Computed values

[rev-vdW-DF2] tetragonal zinc tin oxide (ZnSn3O4) (P4mm): mass per unit volume = 5.700 g/cc, mean nearest-neighbor separation = 2.157 Å, unit-cell edge length a = 3.869 Å, c = 9.450 Å, mean distance d_avg of the 4 nearest atoms from the Zn site = 2.007 Å
[PBEsol] trigonal Ba-Sr-Zn-Sn compound BaSrZn2Sn2 (P-3m1), -2.4% biaxial strain in the (0001) plane: near-Fermi-level density of states (DOS, window half-width ≈ 0.2 eV) = 0.306 states/eV per atom, ΔE vs. the undeformed cell = 9.485 meV atom⁻¹, average in-plane stress (σxx + σyy)/2 (tensile > 0) = -2.315 GPa
[HSE06] monoclinic Ni2BC (P2_1/m) (remark: doubtful: it includes the strain energy of another functional's geometry): energy relative to the ordered Amm2 structure = 8.821 meV atom⁻¹
[r2SCAN-L] hexagonal Ti3Cu4SiGe (P-6) (remark: doubtful: it includes the strain energy of another functional's geometry): formation enthalpy = -0.36 eV atom⁻¹
[r2SCAN+D3(BJ)] trigonal Al3Cu3SeS5 (P31m): effective mass of electrons = 0.32 mₑ
[r2SCAN] tetragonal Ti-Co compound Ti3Co4 (I4/mmm): near-Fermi-level density of states (DOS, window half-width ≈ 0.2 eV) = 0.566 states/eV per atom, maximum site-projected spin moment = 1.687 Bohr magnetons
[r2SCAN+D3(BJ)] hexagonal tungsten disulfide (P-6m2), +0.75% biaxial strain in the (0001) plane: cell volume per atom = 18.7 Å³ per atom [expt.: unstrained WS2 (R3m): volume = 17.74 Å³/atom (diffraction)]
[PBEsol] tetragonal U4Te3O4 (I4/mmm), +4.5% uniaxial strain along [001]: magnetic moment per atom = 0.90 Bohr magnetons per atom
[OFR2] monoclinic zirconium hafnium tungsten nitride (Zr2HfWN4) (C2/m): near-Fermi-level density of states (DOS, window half-width ≈ 0.2 eV) = 0.205 states/eV per atom
[PBEsol+DMFT] orthorhombic Mo-Mn-Ir compound Mo3MnIr4 (Cmmm), on the lattice of V3MnIr4: largest long-lived d-shell local moment in the paramagnetic state = 2.407 Bohr magnetons, largest unscreened (instantaneous) d-shell local moment = 2.946 Bohr magnetons
[PBEsol] rhombohedral SrGeF (R-3m): B0 = 59 GPa
[PBEsol] MgMo5Se8 (F-43m): mass per unit volume = 6.378 g/cc, mean nearest-neighbor separation = 2.439 Å, unit-cell edge length a = 10.58 Å, mean first-shell distance ⟨R⟩ for the Mo site = 2.552 Å